First-principles data

Pd by optB86b-vdW -> K0 188 GPa [measured: bulk modulus 189 GPa (fcc)]
NbHfCN [P-6m2] by WC -> electronic DOS in a window of about ±0.2 eV centered on the Fermi energy 0.382 states/eV per atom, average Fermi velocity 6.077 10⁵ m/s
ordered Al0.5In0.5P0.5As0.5 [R3m] by HSEsol -> calculated Eg^dir 1.742 eV
MgO by AM05 -> mean atomic volume 9.6 Å³/atom [measured: volume 9.34 Å³/atom (296 K, diffraction)]
Ga2AlN3 [P-3m1], at 3 GPa by SevenNet-l3i5 (machine-learned potential) -> softest optical mode frequency at q = 0 (negative if unstable) 97.37 cm⁻¹
SiGeN2O [P2_1] by r²SCAN -> calculated band gap Eg 4.44 eV
CuPt-ordered GaP0.5As0.5 by PBEsol -> elastic constant C33 159.1 GPa, elastic constant C44 42.46 GPa, Hill-averaged Poisson ratio 0.241, calculated Vickers hardness (empirical relation) 7.262 GPa, polycrystalline longitudinal sound velocity 5.436 km/s, speed of sound (shear waves, polycrystal) 3.174 km/s
YScN2 [P4/mmm], +2% uniaxial strain along [110] by PBEsol (remark: without LO-TO splitting) -> highest-frequency Γ mode without LO–TO splitting 527 cm⁻¹
ordered Sc0.75In0.25N [I4/mmm], (001) in-plane biaxial strain of +2%, no out-of-plane cell relaxation by PBEsol -> ⟨σ∥⟩ (tension positive) 8.556 GPa
β-Sn3N4 by PBE+D3(BJ) -> softest optical mode frequency at q = 0 (negative if unstable) -63.20 cm⁻¹
ordered Ge0.25Si0.75O2 [P3], (0001) in-plane biaxial strain of -1.2% by AM05 -> strain energy 1.069 meV per atom, ⟨σ∥⟩ (tension positive) -0.962 GPa
rhombohedral GeSe by RPBE (remark: doubtful: it relaxed to a cell whose proportions differ from the given one's by over 8%) -> Hill shear modulus 17.07 GPa, VRH Young's modulus 41.47 GPa, elastic constant C11 80.16 GPa, elastic constant C12 22.40 GPa, elastic constant C13 15.52 GPa
CdCaPCl [Pmm2] by PBE -> K0 40 GPa
SnSi5 [P3m1], (0001) in-plane biaxial strain of +1.2% by PBEsol -> mean atomic volume 22.6 Å³/atom
ordered Sn0.25Ge0.25Si0.5O2 [Immm], +1.5% shear deformation between [001] and [100] by MACE-MPA-0 (machine-learned potential) -> strain energy 0.706 meV per atom, shear stress τ 1.577 GPa
Ti2Ru4PtAl3 [R3m], -3% uniaxial strain along [0001] by r²SCAN -> electronic DOS in a window of about ±0.2 eV centered on the Fermi energy 0.308 states/eV per atom, strain energy 12.85 meV per atom, uniaxial stress (+ tensile, − compressive) -9.969 GPa
CuAg2Ge [P3m1], at a pressure of 5 GPa by r²SCAN -> electronic DOS in a window of about ±0.2 eV centered on the Fermi energy 0.299 states/eV per atom
ordered Sn0.5Ge0.5S0.5Se0.5 [Pm], (001) in-plane biaxial strain of -1.5% by LDA -> effective mass of electrons 0.41 m_0
SnNb2S6 [P-3m1] by LDA -> electronic DOS in a window of about ±0.2 eV centered on the Fermi energy 0.468 states/eV per atom
Heusler Fe2MnGe by AM05 (remark: not the ground state) -> calculated band gap Eg 0.00 eV
hcp Cd [P63/mmc] by PBEsol -> mean atomic volume 20.9 Å³/atom [measured: volume 21.59 Å³/atom (diffraction)]
PbSi4Ge5 [I-4m2] by PET-OMAD-S (machine-learned potential) -> mean atomic volume 23.0 Å³/atom
Ta2ScLaO8 [Cm], (001) in-plane biaxial strain of +0.75% by PBEsol -> lattice parameter a 15.06 Å, b-axis length 3.918 Å, c 5.472 Å, density ρ 6.948 g/cm³, average nearest-neighbor distance ⟨dNN⟩ 1.981 Å, shortest center-to-vertex distance in the Ta coordination polyhedron 1.830 Å
ZnHgCdTe3 [Cm] by MACE-MPA-0+D3(BJ) (machine-learned potential) -> K0 44 GPa
Ag5CuSn2 [Pmm2], +1.2% uniaxial strain along [100] by WC -> electronic DOS in a window of about ±0.2 eV centered on the Fermi energy 0.276 states/eV per atom
Ta2LaNaO6 [P4/mmm], (110) in-plane biaxial strain of -2% by PBEsol -> electronic DOS in a window of about ±0.2 eV centered on the Fermi energy 0.250 states/eV per atom, strain energy 11.34 meV per atom, ⟨σ∥⟩ (tension positive) -7.088 GPa
WSiC2 [P6_3mc], (0001) in-plane biaxial strain of +1.5% by PET-OMat-S (machine-learned potential) (remark: without LO-TO splitting) -> highest-frequency Γ mode without LO–TO splitting 728 cm⁻¹
GaIn2Sb3N6 [Cm] by PBEsol -> mean distance d_avg of the 4 nearest atoms from the Sb site 2.389 Å
PbGeMo2Te6 [R3] by r2SCAN+rVV10 -> electronic DOS in a window of about ±0.2 eV centered on the Fermi energy 0.419 states/eV per atom, DOS spin polarization near EF 72.01 %, maximum site-projected spin moment 2.288 μ_B
1T-HfS2, (0001) in-plane biaxial strain of +1.5% by PBE+D3(BJ) (remark: without LO-TO splitting) -> highest-frequency Γ mode without LO–TO splitting 326 cm⁻¹ [measured: unstrained HfS2 (1T, P-3m1): highest zone-centre phonon 337.4 cm⁻¹ (single crystal, 300 K, Raman scattering)]
Ni3PdSi4 [Pm] by PBE -> electronic DOS in a window of about ±0.2 eV centered on the Fermi energy 0.279 states/eV per atom
GaSc2N3 [P-3m1], uniaxial strain ∥ [11-20]: -0.8% by PET-MAD-S 1.6 (machine-learned potential) -> softest optical mode frequency at q = 0 (negative if unstable) 107.9 cm⁻¹